DFT results

compound; symmetry; case; theory; result; measured
VPt3; Pmmn; -; SevenNet-0 (machine-learned potential); "shear modulus (Hill average) 59.74 GPa; Young's modulus (Hill average) 166.3 GPa; energy relative to the Pm-3m structure -54.67 meV/atom; Poisson's ratio (Hill average) 0.392; longitudinal speed of sound in a polycrystal 4.375 km/s; transverse speed of sound in a polycrystal 1.844 km/s"; -
Ag2HgGeS2Se2; Fmm2; -; r²SCAN; formation energy -0.27 eV per atom; -
VCo3; P63/mmc; -3% (10-10) biaxial strain; HSE; volume 9.9 Å³ per atom; unstrained VCo3 (P6/mmm): volume 11.21 Å³/atom (diffraction)
Ba4O3; R-3m; -; r²SCAN; volume 26.2 Å³ per atom; -
TiV2Cu; P4mm; -; MS-B86bl; volume 13.8 Å³ per atom; -
GaAlPSb; P3m1; -; r²SCAN; bulk modulus 65 GPa; -
Cs2MoF6; P-3m1; -; BLYP; formation energy -2.97 eV per atom; -
LaB4C4; P-6m2; +1.2% (0001) biaxial strain; MS1; "density of states within about 0.2 eV of the Fermi level 0.404 states/eV per atom; energy relative to the unstrained cell 6.549 meV/atom; mean in-plane stress, positive in tension 6.245 GPa"; -
Ca2PbBiO6; R3; -; MACE-MPA-0 (machine-learned potential); volume 15.0 Å³ per atom; -
WZ InP; -; -2.4% biaxial strain in (10-10), no Poisson relaxation; HSE; "calculated smallest direct gap 1.740 eV; energy relative to the unstrained cell 16.17 meV/atom; mean in-plane stress, positive in tension -4.336 GPa"; InP (P63mc): band gap 1.42 eV (nanostructure, 300 K, photoluminescence)
Pd3Al; I4/mmm; -; MEAM (force field); energy relative to the Pm-3m structure -41.63 meV/atom; -
Ag8Zr; I4/mmm; -; r²SCAN; bulk modulus 104 GPa; -
CHN5O3; Cc; -; PET-MAD-S 1.6+D3(BJ) (machine-learned potential); volume 11.0 Å³ per atom; volume 11.22 Å³/atom (173 K, diffraction)
SnSc2Se2Te2; C2; Imm2 configuration; r²SCAN; volume 28.4 Å³ per atom; -
C34H28N4; C2/m; at 1.5 GPa; r²SCANh; calculated band gap 1.54 eV; -
Ag4Pt; R-3m; -; r²SCAN; volume 16.7 Å³ per atom; -